Simulation summary

GW (G₀W₀@PBE) gives GeZrO4 in P-4m2, no. 115 a computed lowest direct bandgap of 2.088 eV. DFT-PBE predicts that CaMgSn2 in P4/mmm, no. 123 (remark: doubtful) has a mean carrier speed at the Fermi energy of 7.035 10⁵ m/s. DFT-PBEsol gives Si3CO8 in C2 a unit-cell parameter a of 6.568 Å, a length of lattice vector b of 6.560 Å, a cell parameter along the c axis of 6.519 Å, a crystal density of 2.651 g/cm3, a ⟨dNN⟩ of 1.522 Å and a ∠(a, c) of the conventional cell of 90.32 degrees. DFT-PBEsol gives Sc2InAlN4 in I-4m2, no. 119 a computed band gap of 1.34 eV. PET-OMAD-S (machine-learned potential) gives Pb2SSe in Pmm2 an E_f of -0.53 eV per atom. PBE+D3(BJ) predicts that ordered W0.5Mo0.5S2 in P-6m2, no. 187 ((0001) in-plane biaxial strain of +1%) (remark: doubtful) has an electron effective mass of 0.66 m_0. DFT-PBE predicts that RuWN2 in P4/mmm, no. 123 (cell parameters taken from ZrWN2) has a computed band gap of 0.00 eV. revPBE predicts that PdAuSn8 in C222, no. 21 (-3% [010] uniaxial strain) has a density of states within about 0.2 eV of the Fermi energy of 0.416 states/eV per atom. PBE+U gives Ba2NiOsO6 in P-3m1, no. 164 a largest on-site spin moment of 1.820 μ_B. In the lab, it shows an ordered moment of 1.47 μB (for Ni, 5 K, neutron powder diffraction). DFT-PBEsol predicts that ordered Ga0.5Al0.5Sb in Cm, no. 8 has a unit-cell parameter a of 16.09 Å, a length of lattice vector b of 4.328 Å, a cell parameter along the c axis of 10.33 Å, a crystal density of 4.902 g/cm3, a ⟨dNN⟩ of 2.650 Å and a ∠(a, c) of the conventional cell of 105.9 degrees. GW (G₀W₀@PBE) gives ZnGaPS in R3m, no. 160 a computed lowest direct bandgap of 2.804 eV. MACE-MPA-0 (machine-learned potential) predicts that TiWTe8 in P422, no. 89 (remark: without LO-TO splitting) has a highest optical phonon frequency at Γ of 189 cm-1.